Computed values

antifluorite K2O (Fm-3m)
functional: SCAN
formation energy: -1.20 eV/atom
expt.: formation enthalpy = -361 kJ/mol (298 K)

Ba2GaSe4 (P21/c)
functional: LDA
cell volume per atom: 28.6 Å³/atom

HfRh (Pm-3m)
functional: PBEsol
lattice parameter a: 3.229 angstrom
expt.: a = 3.227 Å (CsCl type, X-ray diffraction)

Rb2TeI6 (Fm-3m)
functional: revTPSS
lattice parameter a: 11.786 angstrom

PbO (P4/nmm)
functional: LDA
cell volume per atom: 19.0 Å³/atom
expt.: volume = 19.83 Å³/atom (295 K, diffraction)

BaV2O6·H2O (P212121)
functional: optB88-vdW
C33: 35.7 GPa
C44: 16.1 GPa
C66: 26.6 GPa

copper metaborate CuB2O4
functional: HSE06
spin moment of copper: 0.77 μB

rock-salt europium monotelluride (Fm-3m)
functional: PBE
spin moment of europium: 6.83 μB
expt.: ordered moment = 6.94 μB (NaCl type, for Eu, extrapolated to 0 K)

lithium tetrahydridoborate (LiBH4) (Pnma)
functional: PBE0
lattice parameter a: 7.435 angstrom
lattice parameter b: 4.369 angstrom
c: 6.451 angstrom

antifluorite dilithium sulfide
functional: HSE06
formation energy: -1.45 eV/atom
expt.: formation enthalpy = -441.4 kJ/mol (298.15 K)

Ruddlesden-Popper Sr2TiO4 (I4/mmm)
functional: vdW-DF3-opt2
lattice parameter a: 3.884 angstrom
c: 12.572 angstrom
expt.: a = 3.886, c = 12.597 Å (K2NiF4 type)

alpha-pentatantalum trisilicide (I4/mcm)
functional: HSE06
lattice parameter a: 6.524 angstrom
c: 11.766 angstrom
expt.: a = 9.82 Å (T1, tetragonal)

scheelite-type SrMoO4 (I41/a)
functional: HSE06
cell volume per atom: 14.8 Å³/atom
expt.: volume = 14.64 Å³/atom (298 K, diffraction)

L12 Pd3Sn
functional: PBEsol
formation energy: -0.54 eV/atom

lanthanum copper oxyselenide (LaCuOSe) (P4/nmm)
functional: r2SCAN+D3
formation energy: -2.24 eV/atom

cubic calcium difluoride
functional: MS2
G (polycrystalline average): 42.9 GPa
isotropic Young's modulus: 110 GPa
Poisson's ratio (polycrystalline average): 0.287
C11: 166 GPa
C12: 46.5 GPa
C13: 46.5 GPa
expt.: shear modulus = 42 GPa (cubic, polycrystal, 293 K), Young's modulus = 99 GPa (Kodak Irtran 3), Poisson's ratio = 0.29 (fluorite, isotropic polycrystal average), C11 = 164 GPa, C12 = 45 GPa (cubic, single crystal, 298 K)

uvarovite garnet Ca3Cr2Si3O12
functional: optB86b-vdW
G (polycrystalline average): 88.7 GPa
isotropic Young's modulus: 223 GPa
Poisson's ratio (polycrystalline average): 0.258
C11: 293 GPa
C12: 84.7 GPa
C13: 84.7 GPa
expt.: shear modulus = 92 GPa (uvarovite, garnet, single crystal, 298 K), C11 = 304 GPa (uvarovite, garnet, single crystal, 298 K), C12 = 91 GPa (uvarovite, garnet, single crystal, 298 K)

diamond cubic elemental tin
functional: r2SCAN
G (polycrystalline average): 25.5 GPa
isotropic Young's modulus: 63.7 GPa
Poisson's ratio (polycrystalline average): 0.251
C11: 66.2 GPa
C12: 30.8 GPa
C13: 30.8 GPa
expt.: C11 = 69 GPa (gray tin, 300 K), C12 = 29.3 GPa (inelastic neutron scattering); Sn (I41/amd): shear modulus = 20 GPa; Sn (beta (white tin), I41/amd): Poisson's ratio = 0.33; Sn (β, I41/amd): Young's modulus = 50 GPa

eitelite Na2Mg(CO3)2
functional: r2SCANh
G (polycrystalline average): 42.2 GPa
isotropic Young's modulus: 107 GPa
Poisson's ratio (polycrystalline average): 0.269
C11: 189 GPa
C12: 49.4 GPa
C13: 34.4 GPa

orthorhombic CaZrO3 (Pnma)
functional: PBE0
formation energy: -3.45 eV/atom
expt.: formation enthalpy = -1767 kJ/mol, or -3.662 eV/atom (298 K, Kubaschewski's thermochemical tables)

hauerite (MnS2) (Pa-3)
functional: r2SCAN
C33: 122 GPa
C44: 37.6 GPa
C66: 37.6 GPa

K2CuIn3Se6 (C2/c), on the r2SCAN+rVV10 structure
functional: DD-RSH-CAM with spin-orbit coupling
theoretical smallest direct gap: 2.51 eV

thorium monosulphide (ThS) (Fm-3m)
functional: BLYP
cell volume per atom: 24.7 Å³/atom
expt.: volume = 22.93 Å³/atom (diffraction)

cubic boron monoarsenide (F-43m)
functional: SCAN
formation energy: -0.10 eV/atom